Computed values

CoZrF6 in R-3 | DFT-PBEsol (remark: without LO-TO splitting) | maximum zone-center phonon frequency (no LO-TO splitting): 642 1/cm
LuIrCoIn in F-43m | DFT-HSE06 | bulk elastic modulus: 155 GPa
NbPt2 in I4/mmm | PET-OMAD-S (machine-learned potential) | formation energy per atom: -0.7 eV atom⁻¹
LaCo2Si in R-3m | rSCAN | D(E) averaged from about 0.2 eV below to about 0.2 eV above EF: 0.840 states/eV per atom | mean Fermi velocity ⟨vF⟩: 2.617 10⁵ m/s
BaSm2O3 in P-3m1 | DFT-PBEsol | formation energy per atom: -2.8 eV atom⁻¹
BSi2As in I-42d, under 1.5 GPa pressure | DFT-HSE06 (remark: without LO-TO splitting) | maximum zone-center phonon frequency (no LO-TO splitting): 783 1/cm
Pd2CuAl in P4/mmm | r2SCAN+rVV10 | ρλ figure of merit for basal-plane transport: 21.86 10⁻¹⁶ Ω m² | (ρλ)_c: 12.38 10⁻¹⁶ Ω m²
PtS2Cl2 in C2/m, +0.8% [010] uniaxial strain | r2SCAN+D3(BJ) | E(ε) − E(0): 0.445 meV/atom | uniaxial stress (tension positive): 0.861 GPa
Nb2Ag in Fmmm | DFT-PBEsol (remark: without LO-TO splitting) | maximum zone-center phonon frequency (no LO-TO splitting): 199 1/cm
Ag2Br3Cl in Pm | r2SCAN+D3(BJ) | D(E) averaged from about 0.2 eV below to about 0.2 eV above EF: 0.706 states/eV per atom | Hill shear modulus: 8.37 GPa | aggregate Young's modulus Y (VRH): 22.33 GPa | polycrystalline Poisson's ratio ν (Hill average): 0.334
Fe2As2O7 in C2/m | rMS-RPBEl | calculated VBM–CBM gap: 0.0 eV
GePtO4 in I4_1md | SevenNet-l3i5 (machine-learned potential) | elastic stiffness constant C11: 388.0 GPa | elastic stiffness constant C12: 44.02 GPa | elastic stiffness constant C13: 145.8 GPa | elastic stiffness constant C33: 443.2 GPa | elastic stiffness constant C44: 99.76 GPa
Ta6VCr2Co3 in Immm | PBEsol+DMFT | largest long-lived d-shell local moment in the paramagnetic state: 0.580 μ_B | instantaneous d-shell moment (maximum over sites): 1.784 μ_B | m*/m_band: 1.642
InAl2PAs2 in I-4m2 | DFT-r2SCAN | formation energy per atom: -0.6 eV atom⁻¹
2H-WSe2 | rev-vdW-DF2 | calculated VBM–CBM gap: 0.9 eV [observed: band gap 1.3 eV (2H, time-resolved ARPES)]
Mg3ZnSi2O8 in R-3m | DFT-HSE06 | calculated smallest direct gap: 5.741 eV